VMoSiGe3 (Cm, monoclinic) was studied in r²SCAN, where its average volume per atom equals 14 Å³/atom.

Within PET-MAD-S 1.6 (machine-learned potential), RuCoNi2Si8 (R-3m, rhombohedral) (at a pressure of 9 GPa) is found to have an average volume per atom of 13 Å³/atom.

C5H5Cl3Ti (P21/m) was studied in PET-OMat-S+D3(BJ) (machine-learned potential), where its average volume per atom equals 14 Å³/atom. Experiment gives it a volume of 14.71 Å³/atom (296 K, diffraction).

Within rev-vdW-DF2, MgGeO3 (P2_1/m, monoclinic) (at a pressure of 4 GPa) is found to have an average volume per atom of 11 Å³/atom. Experimentally, MgGeO3 (C2/c) at ambient pressure has a volume of 10.88 Å³/atom (293 K, diffraction).

Within SevenNet-0 (machine-learned potential), UAuSb2 (P4/nmm, tetragonal) is found to have an average volume per atom of 24 Å³/atom.

Within r²SCAN, AgGaOS (P21/c) is found to have an average volume per atom of 18 Å³/atom.

Ta4Mo3 (I4mm) was studied in GGA-PBEsol, where its average volume per atom equals 17 Å³/atom.

Within GGA-PBEsol, La2PdAs2 (P6_3/mmc, hexagonal) (at a pressure of 1.5 GPa) is found to have an average volume per atom of 24 Å³/atom.